Computed values

In the lab, NiSb2 (Pnnm) shows a = 5.17, b = 6.31, c = 3.83 Å (on the paper's own axes) and a density of 7.979 g/cm³ (marcasite, 298 K). PBE predicts that NiSb2 in Pnnm has a lattice parameter a of 5.221 Å, a lattice parameter b of 6.369 Å, a length of lattice vector c of 3.896 Å, a D_calc of 7.748 g/cm3 and an average nearest-neighbor distance of 2.557 Å. PBE+D3(BJ) predicts that Sb2As2Se3Te3 in Pm, monoclinic (uniaxially strained by -1.2% along [100]) has a lattice parameter a of 11.28 Å, a lattice parameter b of 3.997 Å, a length of lattice vector c of 12.22 Å, a D_calc of 6.106 g/cm3, an average nearest-neighbor distance of 2.679 Å and a shortest center-to-vertex distance in the Te coordination polyhedron of 2.629 Å. r²SCAN+D3(BJ) gives SnSSe in C2/m, monoclinic a lattice parameter a of 13.80 Å, a lattice parameter b of 3.744 Å, a length of lattice vector c of 6.471 Å, a D_calc of 5.127 g/cm3, an average nearest-neighbor distance of 2.620 Å and a lattice angle β of the conventional cell of 117.1 degrees. Measurements on unstrained CaCuP (P63/mmc) find a = 4.056, c = 7.805 Å (powder XRD). r2SCAN predicts that CaCuP in P63/mmc, hexagonal (uniaxially strained by -3% along [0001]) has a lattice parameter a of 4.031 Å, a length of lattice vector c of 7.655 Å, a D_calc of 4.150 g/cm3, an average nearest-neighbor distance of 2.556 Å, a shortest center-to-vertex distance in the Ca coordination polyhedron of 3.013 Å and a longest Ca bond length in the first coordination shell of 3.013 Å. PBE predicts that ordered Hg0.5Zn0.5O in Cmmm, orthorhombic (uniaxially strained by +1.2% along [100]) has a lattice parameter a of 8.148 Å, a lattice parameter b of 9.261 Å, a length of lattice vector c of 3.377 Å, a D_calc of 7.766 g/cm3, an average nearest-neighbor distance of 2.064 Å and a shortest center-to-vertex distance in the Zn coordination polyhedron of 1.987 Å. PBEsol predicts that YMnCo in Imma, orthorhombic (+1% (001) biaxial strain) has a lattice parameter a of 5.116 Å, a lattice parameter b of 5.250 Å, a length of lattice vector c of 6.847 Å, a D_calc of 7.323 g/cm3, an average nearest-neighbor distance of 2.625 Å and a shortest center-to-vertex distance in the Co coordination polyhedron of 2.508 Å. PBEsol gives TiHf2NbO8 in Pmmm, orthorhombic a lattice parameter a of 3.111 Å, a lattice parameter b of 6.712 Å, a length of lattice vector c of 6.743 Å, a D_calc of 7.380 g/cm3, an average nearest-neighbor distance of 2.022 Å and a shortest center-to-vertex distance in the Hf coordination polyhedron of 2.036 Å. PBE gives Ti2Fe2Hf2Ge5 in Ibam, orthorhombic a lattice parameter a of 8.058 Å, a lattice parameter b of 16.58 Å and a length of lattice vector c of 5.176 Å.